Bi₂DyO₄I [P4/mmm], substitutional Pb on the Bi site (Pb_{Bi}), at the allowed chemical potentials that minimize its formation energy | r2SCAN with HSE06 band edges | formation energy for E_F in the middle of the band gap 0.26 eV
cubic BAs [F-43m], vacancy of As next to a vacancy of B | HSE06 (remark: v_As–v_B(-1) can rearrange into a lower defect; v_As–v_B can rearrange into a lower defect; v_As(0) can rearrange into a lower defect) | complex binding energy for Fermi level in the middle of the gap (energy released on pairing) 2.62 eV
SrRuO3 [Pnma], dilute Te solute | r2SCAN (remark: it replaces Ru; with a chemical potential of -1.27 eV for the replaced atom) | heat of solution with respect to the pure elemental solute -0.10 eV
La6Ge2Te3Se [C2/m], (001) surface, ending in Se over La | r2SCAN+rVV10 | electron work function 3.80 eV
epsilon-iron(III) oxide(010) slab, O termination above a half-occupied layer of O and Fe, from the bulk band edges | r2SCAN+U | ionisation energy 7.11 eV; vs expt.: Fe2O3 (hematite (alpha, corundum type), R-3c): ionisation energy 6.6 eV (film, photoelectron spectroscopy)
CuSrSbOSe₂ [P2₁/m], self-trapped hole polaron | r2SCAN (remark: no self-trapped carrier was found) | self-trapping energy E_ST 0.00 eV
PbNiY(001) slab [Pnma], Y termination above NiPb | r2SCAN | specific surface energy 1.33 J/m2
SnHf₃Sr₄O₁₂(001) slab [P1̄], 2 O termination above HfSn, from the bulk band edges | HSE06 | ionisation energy 6.70 eV
ZnGeAsP [Cc], substitutional Eu on the Zn site (Eu_{Zn}), at the allowed chemical potentials that minimize its formation energy | r2SCAN with HSE06 band edges (remark: further charges may be stable) | formation energy (charge +2, Fermi level at VBM) 2.66 eV | formation energy (charge +1, Fermi level at VBM) 2.13 eV | formation energy (charge 0, Fermi level at VBM) 2.48 eV | formation energy (charge -1, Fermi level at VBM) 4.15 eV | formation energy (charge -2, Fermi level at VBM) 5.76 eV | formation energy (charge -3, Fermi level at VBM) 8.15 eV
BeZn₂O₃ [Imm2], Zn vacancy (V_{Zn}), at the allowed chemical potentials that minimize its formation energy | r2SCAN with HSE06 band edges | formation energy for E_F in the middle of the band gap 2.99 eV
Y₄Si₂O₇S₃ [I4₁/amd], S antisite on the O site (S_{O}), 8e site (0, 0.25, 0.15) | r2SCAN with HSE06 band edges | transition level (2-/0) above E_v 3.35 eV | transition level (2-/0) below E_c 0.18 eV
Cs3MgH5 [I4/mcm], (100) surface, ending in Cs over 2 H | r2SCAN | displacement of surface cesium atoms away from the middle of the slab -0.07 angstrom
ScCuBaSeS₂(100) slab [Cmcm], ScCuBaSeS2 termination above ScCuBaSeS2 | r2SCAN | occupied surface-state energy relative to the VBM 0.12 eV | E_CBM − E_SS (lowest unoccupied surface state) 0.11 eV | average surface stress (f_xx + f_yy)/2 (positive in tension) 0.9 N/m
HfTiO4 [P-1], interstitial H | r2SCAN with HSE06 band edges (remark: further charges may be stable) | E_ZPL (hole capture, initial charge 0) 4.04 eV | lattice relaxation energy for hole capture by the 0 charge state 0.62 eV | average phonon energy for hole capture in charge state 0 84 meV | lower limit on the Huang–Rhys factor for hole capture by a center of charge 0 7.3 | classical energy barrier for hole capture by multiphonon emission at charge 0 4.76 eV | vertical emission energy for radiative hole capture by the 0 state 3.43 eV
TiNaRbO₃(101̄) slab [C2/c], O termination above RbNaTiO, from the bulk band edges | HSE06 | ionisation energy 6.16 eV
AgZn2GaSe4 [I-42m], Ag vacancy | HSE06 (remark: further charges may be stable) | transition level (-/+) above E_v 0.13 eV | transition level (-/+) below E_c 1.70 eV